{"compound": "wurtzite GaSb", "system": "(10-10) facet, film 11.2 angstroms in thickness", "method": "PBE+D3(BJ)", "remark": "doubtful: it includes the strain energy of another functional's geometry", "surface energy [J/m2]": 0.59}
{"compound": "HfZrN2", "space_group": "P4/nmm", "system": "neutral Hf-on-Zr antisite, 32-atom cell", "method": "DFT (PBEsol)", "density of states within about 0.4 eV of the Fermi level [states/eV per atom]": 0.302}
{"compound": "Ti2RuCu", "space_group": "P4/mmm", "method": "r2SCAN meta-GGA", "formation energy [eV/atom]": -0.43}
{"compound": "monoclinic In2SeS", "space_group": "#6", "system": "2D sheet, 2-layer-thick film", "method": "PET-MAD-S 1.6+D3(BJ) (machine-learned potential)", "cleavage energy [J/m2]": 0.29}
{"compound": "Lu4NiCd", "space_group": "F-43m", "system": "neutral Lu vacancy (next to 3 Ni), 24-atom cell, from the pure elements", "method": "DFT (PBEsol)", "remark": "doubtful", "formation energy [eV]": 2.51}
{"compound": "orthorhombic Fe2Co", "space_group": "#69", "system": "(010) facet, film 4.0 angstroms in thickness", "method": "EAM (force field)", "surface energy [J/m2]": 1.68}
{"compound": "tetragonal Ti2HfCN2", "space_group": "#139", "system": "(110) facet, film 8.9 angstroms in thickness", "method": "DFT-LDA", "theoretical band gap [eV]": 0.00}
{"compound": "cubic Ru", "space_group": "#225", "system": "(001) facet, film 5.6 angstroms in thickness", "method": "DFT-LDA", "density of states within about 0.2 eV of the Fermi level [states/eV per atom]": 1.689}
{"compound": "monoclinic SnSi4C3Ge2", "space_group": "#8", "method": "DFT (PBE)", "density of states within about 0.4 eV of the Fermi level [states/eV per atom]": 0.167}
{"compound": "trigonal Cd2HgS3", "space_group": "#156", "system": "P atom occupying a S lattice site (P(S)) (site 3 of 6), 1 out of 18", "method": "PET-OMat-S+D3(BJ) (machine-learned potential)", "substitution energy [eV]": 2.01}
{"compound": "tetragonal SnP", "system": "(100) facet, film 9.5 angstroms in thickness", "method": "DFT (PBEsol)", "theoretical band gap [eV]": 0.00}
{"compound": "zinc-blende ZnS", "method": "rSCAN", "volume [Å³/atom]": 19.5, "expt.": "volume = 19.84 Å³/atom (diffraction)"}
{"compound": "monoclinic YNbO4", "space_group": "#13", "system": "(001) facet, film 10.5 angstroms in thickness", "method": "HSE06@PBE", "electron affinity [eV]": 2.87}
{"compound": "ScVAl2", "space_group": "Pmmm", "method": "DFT (PBEsol)", "remark": "without LO-TO splitting", "highest zone-center phonon [cm-1]": 344}
{"compound": "trigonal SnGe5Si2", "space_group": "#156", "system": "neutral Si-on-Ge antisite defect (Si(Ge)) (site 5 of 5), 32-atom simulation cell, with respect to the elemental phases", "method": "LAK", "remark": "doubtful: it includes the strain energy of another functional's geometry", "formation energy [eV]": 0.10}
{"compound": "tetragonal ZnHgTe2", "space_group": "#115", "method": "MACE-MPA-0 (machine-learned potential)", "elastic Debye temperature [K]": 162.9}